DFT results

- La15Cu16AuO48 (space group Cm): r2SCAN+U crystallographic density Dx 7.22 g/cm^3, decomposition energy (negative if stable) 58 meV atom⁻¹
- Ta4Fe3 (space group P6/mmm), (10-12) face: r²SCAN surface formation energy 2.82 J/m²
- Ca2Y2O5 (space group R-3m): r2SCAN+rVV10 cell volume per atom 13.7 Å^3/atom
- TiZnGa2 (space group P42/mmc): r²SCAN K0 119 GPa
- Ba4SrNiBi2 (space group Pbam): r2SCAN+rVV10 calculated VBM–CBM gap 0.00 eV
- C16H17O2N (space group P2_1): r2SCAN+D4 crystallographic density Dx 1.40 g/cm^3, decomposition energy (negative if stable) 176 meV atom⁻¹
- double perovskite Ba2SmSbO6: HSE (remark: 4f levels left out) calculated minimum vertical gap between the valence and conduction bands 5.71 eV
- cubic TiS2: r2SCAN+rVV10 shear modulus 35 GPa, modulus of elasticity 88 GPa
- La4AlN3 (space group I4mm): a learned potential, on a structure that the potential relaxed and DFT didn't mean atomic volume of the structure optimised with a machine-learned potential and not with DFT 20.48 Å^3/atom, ΔEf with both energy and relaxation from an ML potential instead of DFT -1.183 eV/atom, MLP-predicted formation energy with respect to competing phases for a structure relaxed by the MLP only, without DFT 22 meV atom⁻¹
- Pd2GeSb (space group P2_1/m): r²SCAN cell volume per atom 18.5 Å^3/atom
- ZrPd5Si (space group P4/mmm): r²SCAN cell volume per atom 15.7 Å^3/atom
- V4O9 (space group C2/c): r2SCAN+U cell volume per atom 15.3 Å^3/atom; vs measured: V4O9 (Pnma): volume = 11.76 Å³/atom (diffraction)
- Mn2HfO6 (space group P-31m): r²SCAN maximum atomic magnetic moment μ_max 2.46 μ_B, μ_0M_s 0.00 T, energy gain of the FM state over the most stable alternative spin configuration -7 meV per magnetic atom
- TlLa11Nb4O28 (space group Pm): the Bethe-Salpeter equation (on r2SCAN's bands) Bethe-Salpeter binding energy Eb of the first singlet exciton 0.623 eV, total oscillator strength of the lowest bright exciton 0.17 per nm³, polarization-maximized oscillator strength of the lowest bright excitonic transition 0.5 per nm³, E(S1) − E(T1) 548.3 meV
- Mo2GeB2 (space group I-4m2): r²SCAN formation energy -0.23 eV/atom
- TlLaTe2 (space group R-3m): r²SCAN magnetic moment 0.00 μB/atom
- MoPt2-type VPt2: r²SCAN maximum atomic magnetic moment μ_max 1.11 μ_B, μ_0M_s 0.00 T, magnitude of the spin polarization at the Fermi level 0.00 %, energy gain of the FM state over the most stable alternative spin configuration -53 meV per magnetic atom
- CaSnTe2 (space group Cmcm): the study of doping limits (r2SCAN+rVV10, against HSE06's band edges) p-type doping limit above the VBM -0.52 eV
- BaSe3S4 (space group P3): r2SCAN+rVV10 shear modulus 6 GPa, modulus of elasticity 17 GPa
- SnTa2O6 (space group P21/m): r²SCAN magnetic moment 0.00 μB/atom
- Sc4Zr2Cu8Be12Zn3 (space group I4/mmm): LDA K0 133 GPa
- ordered Sn0.025Ge0.625Si0.35 (space group P-4), (120) face: r²SCAN (remark: may be polar) surface formation energy 1.33 J/m²
- NaZr3O2N2 (space group R-3m): GGA-PBEsol cell volume per atom 12.0 Å^3/atom
- Ta12Nb12In7C12 (space group R3m), (0001) face: RPBE E_ads of CO (RPBE) -1.97 eV
- Ir2BeSi (space group P4/mmm): GGA-PBEsol K0 283 GPa
- Be2Ga5P5Se2 (space group Pmn2_1): HSE magnetic moment 0.00 μB/atom
- Ni2Pt8Cu3Zn2Al (space group P4/mmm): r²SCAN maximum atomic magnetic moment μ_max 1.03 μ_B, μ_0M_s 0.00 T, magnitude of the spin polarization at the Fermi level 0.00 %, energy gain of the FM state over the most stable alternative spin configuration -4 meV per magnetic atom
- ordered MgIn0.2Al1.8Te4 (space group I-4), (120) face: r2SCAN+rVV10 surface formation energy 0.57 J/m²
- BaSnSeS (space group P2_1/c): r2SCAN+rVV10 formation energy -1.50 eV/atom
- InW3Te3 (space group P63/m): r²SCAN crystallographic density Dx 9.37 g/cm^3, decomposition energy (negative if stable) 99 meV atom⁻¹, E_coh 4.83 eV/atom, density of states at the Fermi level 0.06 per eV per atom
- LaCuSb2 (space group I4/mmm), (107) face: r²SCAN work function Φ 4.00 eV
- Hf7SnO16 (space group P1): r²SCAN shear modulus 91 GPa, modulus of elasticity 238 GPa